Computed values

Formula; Symmetry; Case; Method; Remark; Result; measured
NpNi2Si2; I4/mmm; +0.75% biaxial strain in the (110) plane; SevenNet-0 (machine-learned potential); -; volume per atom 14.7 Å3/atom; -
wolframite-type FeWO₄; -; +2.25% (001) biaxial strain, out-of-plane dimension fixed; DFT (PBEsol); -; "density of states within about 0.4 eV of the Fermi energy 0.476 states/eV per atom; degree of spin polarisation around EF -99.87 %; maximum local spin moment 3.564 μB; ΔE vs. the undeformed cell 10.75 meV atom⁻¹; average in-plane stress (tensile positive) 7.211 GPa"; unstrained FeWO4 (P2/c): ordered moment = 4.75 μB (for Fe, 30 K, neutron powder diffraction)
VPbO₂; R-3m; -; r²SCAN+rVV10; doubtful: it includes the strain energy of another functional's geometry; ΔEf -1.91 eV/atom; -
CsIn₃; I-4m2; uniaxial [001] strain of -1%; r2SCAN meta-GGA; -; volume per atom 35.7 Å3/atom; unstrained CsIn3 (I-4m2): volume = 34.77 Å³/atom (diffraction)